{"compound": "BeKAs", "space_group": "Cmcm", "method": "HSE06", "calculated smallest direct band-gap energy E_g,dir [eV]": 1.88, "theoretical density [g/cm^3]": 2.55, "ΔE vs. competing phases [meV atom⁻¹]": 24}
{"compound": "Pd5ScH2", "space_group": "Cmmm", "method": "r2SCAN", "electrical resistivity of a square nanowire 8 nm wide at 300 K (r2SCAN) [micro-ohm cm]": 38.4}
{"compound": "Ba2AuCdPb6", "space_group": "Amm2", "method": "r2SCAN", "theoretical density [g/cm^3]": 9.25, "ΔE vs. competing phases [meV atom⁻¹]": 32, "cohesive energy [eV per atom]": 2.96, "density of states at the Fermi energy [per eV per atom]": 0.35}
{"compound": "Sc2AlO6B", "space_group": "C2/m", "system": "temperature: 300", "method": "r2SCAN", "4-phonon to total scattering rate ratio for heat-carrying modes (phonon BTE, r2SCAN, 300 K) [%]": 7, "phonon mean free path at which the normalized cumulative κ_L reaches 0.5 (BTE with r2SCAN, T = 300 K) [nm]": 23.8}
{"compound": "CaNaIBr2", "space_group": "P-1", "method": "r2SCAN+rVV10", "DOS effective mass of electrons m_de [m0]": 0.37, "smallest principal value of the conduction-band effective mass tensor [m0]": 0.36, "electron effective mass in the heaviest direction [m0]": 0.41, "splitting between the lowest and next conduction bands at the conduction band minimum [eV]": 0.71, "DOS effective mass m_d* for holes [m0]": 3.57, "minimum eigenvalue of the hole effective-mass tensor [m0]": 0.91}
{"compound": "CrAuS2", "space_group": "R-3m", "method": "r2SCAN", "atomic volume [Å3/atom]": 19, "observed": "CrAuS2 (R3m): volume = 18.78 Å³/atom (diffraction)"}
{"compound": "KInS2", "space_group": "R-3m", "method": "r2SCAN", "remark": "without LO-TO splitting", "highest phonon wavenumber at q = 0 (without LO–TO splitting) [cm⁻¹]": 289}
{"compound": "AlHgCuSe3", "space_group": "Cm", "method": "HSE06", "calculated smallest direct band-gap energy E_g,dir [eV]": 0.91, "theoretical density [g/cm^3]": 6.04, "ΔE vs. competing phases [meV atom⁻¹]": 22}
{"compound": "CsZnAs", "space_group": "Imma", "system": "gap: HSE06, wavelength: 589, thickness: 500", "method": "an independent-particle absorption spectrum (r2SCAN, shifted to HSE06's gap)", "calculated optical absorption edge minus bandgap [eV]": 0.19, "spread in the absorption edge across light polarizations [eV]": 0.99, "absorption coefficient at 589 nm [per μm]": 1.52, "theoretical maximum solar cell efficiency for a film 500 nm thick [%]": 23.3, "RI at 589 nm": 3.00, "birefringence (λ = 589 nm)": 1.061}
{"compound": "LiBCl4", "space_group": "P-42c", "method": "r2SCAN+rVV10", "magnetic moment [μB per atom]": 0.0}
{"compound": "Bi3AgO4Cl2", "space_group": "Amm2", "method": "r2SCAN", "formation energy [eV per atom]": -1.2}
{"compound": "PdAs", "space_group": "P63/mmc", "method": "PBEsol", "formation energy [eV per atom]": -0.3}
{"compound": "MoSBr", "space_group": "F-43m", "method": "r2SCAN", "atomic volume [Å3/atom]": 21}
{"compound": "TlGeCl3", "space_group": "R3c", "method": "r2SCAN", "high-frequency dielectric constant ε_∞": 3.66, "lowest zone-center optical phonon frequency [cm⁻¹]": 30, "highest zone-centre phonon wavenumber with the longitudinal-optical (LO) correction [cm⁻¹]": 309, "average frequency of the IR-active modes [cm⁻¹]": 46}
{"compound": "K2Na3Au5H15", "space_group": "Fmmm", "method": "r2SCAN", "magnetic moment [μB per atom]": 0.0}
{"compound": "ZnC2H6", "space_group": "Pnnm", "method": "r2SCAN+rVV10", "magnetic moment [μB per atom]": 0.0}